Calculations on FeCoGaSi (F-43m) with DFT-r2SCAN yield a volume of 11.0 Å^3/atom. With r2SCANh, we obtain for Ra2LaBiO6 (R-3) a volume of 17.4 Å^3/atom. Calculations on Bi2GaTe3Cl3 (P31m) with r2SCAN+rVV10 yield a volume of 31.2 Å^3/atom. Calculations on PICl6 (P1) with r2SCAN+D4 yield a volume of 32.2 Å^3/atom. With DFT-HSE06, we obtain for KAlO2 (Ima2) a volume of 14.6 Å^3/atom. Experimentally, KAlO2 (Pbca) has a volume of 14.35 Å³/atom (diffraction). With DFT-r2SCAN, we obtain for PbSnO3 (R3c) a volume of 13.7 Å^3/atom. Measurements on PbSnO3 (Fd-3m) find a volume of 15.39 Å³/atom (diffraction). Calculations on CdBeTe2 (Pna21) with DFT-r2SCAN yield a volume of 28.2 Å^3/atom. With r2SCAN+rVV10, we obtain for Tl2CuBeCl6 (P21/m) a volume of 24.9 Å^3/atom. With DFT-r2SCAN, we obtain for Ni3SnP6 (C2/c) a volume of 16.5 Å^3/atom. With r2SCAN+U, we obtain for orthorhombic PrCoO3 a volume of 11.0 Å^3/atom. Experiment gives PrCoO3 (Pnma) a volume of 10.89 Å³/atom (diffraction). Calculations on Cs3KCdSe3 (P31c) with r2SCAN+rVV10 yield a volume of 39.0 Å^3/atom. With DFT-PBEsol, we obtain for Ti3RhN (Cmcm) a volume of 13.1 Å^3/atom. Calculations on HfFeSb (F-43m) with DFT-PBE yield a volume of 19.2 Å^3/atom. Calculations on Li2CuNi2O5 (Cm) with DFT-r2SCAN yield a volume of 8.4 Å^3/atom. With DFT-PBE, we obtain for Li2HgO2 (I4/mmm) a volume of 14.7 Å^3/atom. Calculations on Mn2FeGe3 (Cmmm) with DFT-r2SCAN yield a volume of 14.9 Å^3/atom. With r2SCAN+U, we obtain for CoO2 (I-42d) a volume of 19.1 Å^3/atom. Experimentally, CoO2 (Cm) has a volume of 10.12 Å³/atom (diffraction). Calculations on Na3BiCdO5 (P-1) with DFT-r2SCAN yield a volume of 12.9 Å^3/atom. With r2SCAN+U, we obtain for MgFe2O3 (C2) a volume of 10.0 Å^3/atom. With r2SCAN+U, we obtain for SrYMnFeO6 (P-1) a volume of 11.2 Å^3/atom. Calculations on Cs3RbOBr2 (Immm) with r2SCAN+rVV10 yield a volume of 39.6 Å^3/atom. With r2SCAN+U, we obtain for FeSbO4 (P2/c) a volume of 12.4 Å^3/atom. With DFT-PBE, we obtain for NaHf2N3 (Cmc21) a volume of 16.1 Å^3/atom. Calculations on BaNi2O6 (P-31m) with r2SCAN+U yield a volume of 13.1 Å^3/atom. With DFT-r2SCAN, we obtain for Na3RhF6 (P21/c) a volume of 12.5 Å^3/atom. With DFT-r2SCAN, we obtain for ordered Cs0.2K0.8Br (I4/mmm) a volume of 39.2 Å^3/atom. Calculations on PbThOS2 (P4/nmm) with r2SCAN+rVV10 yield a volume of 21.0 Å^3/atom. With rev-vdW-DF2, we obtain for (C2N4Cl2)(Cl2) (P-1) a volume of 18.9 Å^3/atom. With DFT-r2SCAN, we obtain for Li5SrMgN3 (R3m) a volume of 10.8 Å^3/atom. With r2SCAN+rVV10, we obtain for ordered Mg0.75Cd0.25S (P-43m) a volume of 23.1 Å^3/atom. Calculations on Ag3Sb (Pmma) with DFT-r2SCAN yield a volume of 19.7 Å^3/atom. Experimentally, Ag3Sb (Pmm2) has a volume of 18.69 Å³/atom (diffraction). With DFT-PBE, we obtain for spinel CdAl2S4 (Fd-3m) a volume of 19.9 Å^3/atom. In experiments on CdAl2S4 (I-4), the volume is 22.82 Å³/atom (diffraction).